First-principles data

We ran r2SCAN meta-GGA on orthorhombic Al2GeO5 (Cmcm) and found that its bulk modulus is 217 GPa.

We ran r2SCAN meta-GGA on tetragonal NaPdH2 (P4/mmm) and found that its magnetic moment is 0.00 μB/atom.

We ran HSE06+D3 on monoclinic BiSb3S6 (P2_1/m) and found that its formation energy is -0.33 eV/atom.

We ran r2SCAN meta-GGA on Heusler Ni2NbGa and found that its formation energy is -0.36 eV/atom.

We ran an estimate of Ce³⁺'s light (PBEsol ΔSCF and a learned potential's force constants, scaled to measurement) on rhombohedral Y3InO6 (R-3) and found that its estimated energy of Ce³⁺'s 5d-4f emission is 2.99 eV.

When orthorhombic YSeBr (Pmmn) is calculated with an estimate of Ce³⁺'s light (r2SCAN+U ΔSCF and a learned potential's force constants), the estimated Stokes shift of Ce³⁺ is 0.29 eV and the estimated width of each of Ce³⁺'s two emission bands at 300 K is 206 meV.

When rhombohedral CdGaAsS (R3m) is calculated with G0W0 from r2SCAN, the computed band gap by G0W0 is 1.65 eV.

When Pt13B2 (P-1) is calculated with r2SCAN meta-GGA, the volume is 15.2 Å³/atom.

When cubic Y3AlO (Pm-3m) is calculated with r2SCAN meta-GGA, the magnetic moment is 0.00 μB/atom.

When the orthorhombic TiPdSi(210) surface (Pnma) is calculated with PET-MAD, the adsorption energy of whole CO by a learned potential, which relaxed the structures is -1.71 eV.

We ran r2SCAN meta-GGA on the monoclinic Cu2NiO4(11-1) surface (C2/c) (remark: may be polar) and found that its surface energy is 1.07 J/m2.

We ran r2SCAN, against HSE06's band edges on Fe at an interstitial site in tetragonal Al2AsP (P-4m2) and found that its defect's donor level, below the conduction-band bottom is 0.42 eV and its defect's deepest level, from the nearer band edge is 0.42 eV.

We ran r2SCAN meta-GGA on hexagonal ErPdIn (P-62m) (remark: 4f moments left out) and found that its magnetic moment is 0.00 μB/atom.

When CdS2O6F2 (R-3) is calculated with HSE06 hybrid DFT, the computed band gap is 6.55 eV.

We ran r2SCAN meta-GGA on the tetragonal ZrZn2Ga(112) surface (P4/mmm) and found that its surface energy is 1.73 J/m2.

When monoclinic Mg2Au5 (C2/c) is calculated with r2SCAN meta-GGA, the bulk modulus is 114 GPa.

We ran r2SCAN+rVV10 on monoclinic CrAl31Bi16Sb16 (C2) and found that its volume is 30.5 Å³/atom.

When diopside (CaMgSi2O6) (C2/c) is calculated with G0W0 from r2SCAN, the computed excess of the least direct gap over the band gap by G0W0, before the exciton is 0.00 eV.

When Zr on the Nb site in rhombohedral Li2TaNbO6 (R3) is calculated with r2SCAN, against HSE06's band edges, the defect's donor level, below the conduction-band bottom is 4.11 eV, the defect's acceptor level, above the valence-band top is 1.03 eV and the defect's deepest level, from the nearer band edge is 1.03 eV.

When monoclinic Hg2ZnS3 (Cc) is calculated with r2SCAN+rVV10, the bulk modulus is 68 GPa.

We ran r2SCAN+U on monoclinic GeMoO2 (P2/c) and found that its shear modulus is 28 GPa and its Young's modulus is 78 GPa.

When rhombohedral Ba4Nb2WO12 (R-3m) is calculated with r2SCAN meta-GGA, the bulk modulus is 114 GPa.

When the (10-12) surface of BaMg2 (P63/mmc) is calculated with r2SCAN meta-GGA, the work function is 2.48 eV.

When monoclinic Mg2In2Te5 (C2) is calculated with r2SCAN meta-GGA, the magnetic moment is 0.00 μB/atom.